DFT results

[GGA-PBE] WC-type NbN, on the lattice of WN: calculated band-gap energy = 0.00 eV; vs observed: unstrained NbN (Fm-3m): band gap 0 eV (a metal, no gap)
[GGA-PBEsol] WSSe, atomically thin sheet, +3% uniaxial strain in its plane, at right angles to a shortest lattice vector, other dimensions held: mh* (harmonic average over directions) = 0.405 m0, ΔE vs. the undeformed cell = 10.59 meV atom⁻¹, uniaxial membrane stress (negative in compression) = 3.767 N/m
[DFT-LDA] monoclinic Al3B5Sb8 (No. 6): V/N = 20.7 Å^3/atom
[GGA-PBEsol] orthorhombic GaScTe2H2 (No. 25): V/N = 17.5 Å^3/atom
[GGA-PBE] LaY2AlO6 (Cm) (remark: doubtful): mh* (harmonic average over directions) = 1.387 m0
[GGA-PBE] monoclinic La2YLuO6 (lanthanum yttrium lutetium oxide) (No. 6), -3.6% uniaxial strain along [010]: unit-cell edge length a = 6.037 angstrom, b = 3.718 angstrom, c-axis lattice parameter = 6.680 angstrom, theoretical density = 7.063 g/cm3, mean nearest-neighbour distance = 2.294 angstrom, minimum first-shell distance around Y = 2.220 angstrom
[GGA-PBEsol] Ge5S2Se2Te (R-3m): ΔEf = -0.21 eV per atom
[GGA-PBEsol] cubic VNi2Si (vanadium nickel silicide) (No. 225): lowest Γ-point phonon frequency excluding acoustic modes (imaginary reported as negative) = 142.4 cm⁻¹
[PBE+D3] tetragonal Al2PSb (No. 115), -2.4% uniaxial strain along [100] (remark: without LO-TO splitting): highest phonon wavenumber at q = 0 (without LO–TO splitting) = 395 cm⁻¹
[GGA-PBE] InGaS2 (indium gallium sulfide), atomically thin sheet, on the lattice of InGaSe2: electron affinity χ = 5.03 eV
[rev-vdW-DF2] hexagonal SbB3N4 (No. 187), on the lattice of AlB3N4: calculated band-gap energy = 0.00 eV
[GGA-PBEsol] monoclinic Sn3Ge5 (tin germanide) (No. 6), +1% biaxial strain in the (001) plane: V/N = 27.7 Å^3/atom
[SevenNet-0 (machine-learned potential)] WMo (Cmme), -0.8% biaxial strain in the (001) plane: V/N = 16.1 Å^3/atom
[PBE+D3(BJ)] orthorhombic CuSiO3 (No. 31), at 2 GPa: unit-cell edge length a = 2.840 angstrom, b = 4.271 angstrom, c-axis lattice parameter = 9.517 angstrom, theoretical density = 4.016 g/cm3, mean nearest-neighbour distance = 1.663 angstrom, minimum first-shell distance around Cu = 1.801 angstrom
[HSE06@PBE] rhombohedral LaYAl2Se6 (lanthanum yttrium aluminum selenide) (No. 155): calculated direct band gap = 1.488 eV
[PBE+D3(BJ)] InGaAlN3 (P3m1): mh* (harmonic average over directions) = 0.702 m0
[rev-vdW-DF2] trigonal In2SeS (No. 156), at 4.5 GPa: calculated band-gap energy = 0.54 eV
[DFT-LDA] hexagonal WMoC2 (tungsten molybdenum carbide) (No. 194), -1.5% biaxial strain in the (0001) plane: calculated band-gap energy = 0.00 eV; vs observed: unstrained WMoC2 (hexagonal, P-6m2): band gap 0 eV (a metal, no gap)
[GGA-PBEsol] monoclinic Ni3PtGe2Si2 (No. 6), +1% uniaxial strain along [010], other dimensions held: DOS within ~0.4 eV of EF = 0.305 states/eV per atom, ΔE vs. the undeformed cell = 1.004 meV atom⁻¹, uniaxial normal stress (compression negative) = 2.202 GPa
[mBJ] orthorhombic TiSiO4 (No. 65): calculated direct band gap = 2.229 eV
[PET-MAD-S 1.6+D3(BJ) (machine-learned potential)] SrPbAsI (Pmm2): ΔEf = -0.86 eV per atom
[GGA-PBE] SnTiSSe3, atomically thin sheet (remark: without LO-TO splitting): highest phonon wavenumber at q = 0 (without LO–TO splitting) = 332 cm⁻¹
[DFT-LDA] CoAuCuIn (F-43m), -1.2% biaxial strain in the (110) plane: V/N = 13.8 Å^3/atom
[PET-MAD-S 1.6 (machine-learned potential)] orthorhombic Li2TiO3 (lithium titanium oxide) (No. 71), +1.12% shear strain between [001] and [100]: ΔE vs. the undeformed cell = 0.057 meV atom⁻¹, shear stress component = 0.243 GPa